Formula	Space group	Case	Theory	Remark	Result	observed
O₉Sr₃Ti₂Zr	P3̄m1, No. 164	-1.2% equibiaxial strain in (0001)	DFT-r2SCAN	-	strain normal to the (0001) plane 0.912 %	-
delta-HfN	-	applied [110]–[001] shear of +5.4%	SG4	-	density of states within about 0.2 eV of the Fermi level 0.285 states/eV per atom; mean Fermi velocity 11.08 10⁵ m/s; Drude plasma energy (mean over directions) 9.241 eV; resistivity times mean free path, ρλ (mean over directions) 6.714 10⁻¹⁶ Ω m²; shear stress 6.510 GPa	HfN (Fm-3m): plasma energy 8.09 eV (film, 295 K, Drude-Lorentz fit to published optical spectra)
PbPt₄Si₃Ti₄	I4̄2m, No. 121	-	DFT-PBEsol	doubtful	static dielectric constant 24.7	-
Zn2GeO4	Cmmm	-	DFT-HSE06	-	volume 10.4 Å³ per atom	Zn2GeO4 (R-3): volume 13.41 Å³/atom (diffraction)